Simulation summary

Mg2CrO4 (I4/mmm), on the lattice of Cd2CrO4 / PBE / magnetization M 0.3 μ_B/atom
Ti2IrPtSi4 (Pm), +0.5% uniaxial strain along [010] / PBE / DOS within ~0.2 eV of EF 0.465 states/eV per atom / strain energy 0.163 meV per atom / uniaxial tensile stress (negative in compression) 0.606 GPa
InB2AlN4 (P3m1) / PBEsol / lowest optical-branch frequency at the BZ center (negative for an imaginary mode) 99.29 cm-1
CuPt-ordered GaAlAs2, +1.5% uniaxial strain along [1-100] / PBE / strain energy 1.693 meV per atom / uniaxial tensile stress (negative in compression) 1.546 GPa
CdZnSSe (P3m1), +1.2% uniaxial strain along [0001] / PBEsol / electron band mass 0.09 m₀
cubic perovskite LaAlO3, -0.75% biaxial strain in the (001) plane / GW (G0W0 from PBE) / calculated bandgap 4.7 eV; vs experiment: unstrained LaAlO3 (R-3c): band gap 5.6 eV (single crystal, optical measurement)
Ti (Fm-3m) / rev-vdW-DF2 / elastic tensor component C44 55.71 GPa
CaZn2P2 (P-3m1), -1.5% biaxial strain in the (11-20) plane / PET-OMAD-S+D3(BJ) (machine-learned potential) / strain energy 4.260 meV per atom / direction-averaged in-plane stress σip (positive for tension) -2.630 GPa
NaCuAlS3 (Imm2) / MACE-MPA-0 (machine-learned potential) (remark: without LO-TO splitting) / highest optical phonon frequency at Γ 409 cm-1
BaMgOS (Cmcm) / r²SCAN / low-frequency dielectric constant 18
Ba2TiZrO6 (P4/mmm), +1% uniaxial strain along [100] / rigid-ion Morse (force field) / strain energy 1.091 meV per atom / uniaxial tensile stress (negative in compression) 2.536 GPa
NaMnO2 (P-1), -3% biaxial strain in the (001) plane, other dimensions held / MACE-MPA-0+D3(BJ) (machine-learned potential) / strain energy 22.41 meV per atom / direction-averaged in-plane stress σip (positive for tension) -11.62 GPa
NaLuTi2O6 (Amm2) / MACE-MPA-0 (machine-learned potential) / E_f -3.1 eV atom⁻¹
MgZn2O3 (Cmc2_1), +3% biaxial strain in the (001) plane / PBEsol / strain energy 12.23 meV per atom / direction-averaged in-plane stress σip (positive for tension) 5.276 GPa
CaCu5-type LaNi5, -1% biaxial strain in the (0001) plane / LDA / magnetization M 0.2 μ_B/atom
Ca6GaN5 (P6_3/mcm) / r2SCAN+D3(BJ) / electron band mass 0.38 m₀
Sn3Si5 (C2/c) / GFN1-xTB (tight binding) / compression modulus 76 GPa
PtNi5 (Pmmm) / PBE / DOS within ~0.2 eV of EF 1.637 states/eV per atom / electron spin polarization in an energy window around EF -75.34 % / largest atomic spin magnetic moment 0.689 Bohr magnetons
NbVN2 (P3m1), -1% uniaxial strain along [1-100] / PET-MAD-S 1.6 (machine-learned potential) / strain energy 0.533 meV per atom / uniaxial tensile stress (negative in compression) -1.434 GPa
Zr5AgSb3 (P6_3/mcm) / AM05 / calculated bandgap 0.0 eV
Ta2O5 (Cmmm), +1% biaxial strain in the (001) plane, other dimensions held / PBEsol / calculated smallest valence-to-conduction band gap at the same k-point 2.724 eV; vs experiment: unstrained Ta2O5 (Amm2): band gap 4.0 eV (powder, diffuse reflectance)
MgCd2Zn5Te8 (P3m1) / SevenNet-0 (machine-learned potential) / elastic tensor component C44 11.00 GPa
Mn2SeTe (P2/m), +1.5% uniaxial strain along [001] / PET-OMat-S (machine-learned potential) / atomic volume 22 Å^3/atom
Cr2P (I41/amd) / PBE (remark: doubtful) / E_f 0.3 eV atom⁻¹
CdZnSnO4 (Imma), -0.8% biaxial strain in the (010) plane / PBEsol / longest O bond length in the first coordination shell 2.307 Å / strain perpendicular to the (010) plane 0.673 %
Ta (Fm-3m) / SCAN / atomic volume 18 Å^3/atom; vs experiment: Ta (P-421m): volume 18.34 Å³/atom (diffraction)
NbCoAl2 (P4/mmm), no spin / r²SCAN / DOS within ~0.4 eV of EF 0.745 states/eV per atom
MgAl (R-3m), -3% uniaxial strain along [1-100] / MEAM (force field) / lowest optical-branch frequency at the BZ center (negative for an imaginary mode) 156.2 cm-1
TaSi2C3 (P3m1), -2.4% biaxial strain in the (0001) plane, other dimensions held / r²SCAN / DOS within ~0.4 eV of EF 0.198 states/eV per atom / strain energy 23.38 meV per atom / direction-averaged in-plane stress σip (positive for tension) -13.99 GPa
PdFe (P-3m1) / PBEsol / density ρ 10.15 g/cc / average nearest-neighbor distance 2.594 Å / cell parameter a 2.663 Å / lattice constant c 8.643 Å / average distance from the Fe site to its 12 nearest neighbors 2.628 Å
InGaSb2 (P3m1), +2% uniaxial strain along [11-20], other dimensions held / PBE+D3 (remark: without LO-TO splitting) / highest optical phonon frequency at Γ 215 cm-1
ScInNb2S4Se4, freestanding sheet / PBE / cell parameter a 7.166 Å / b 13.12 Å / average nearest-neighbor distance 2.506 Å / height difference Δz between the highest and lowest atoms 3.119 Å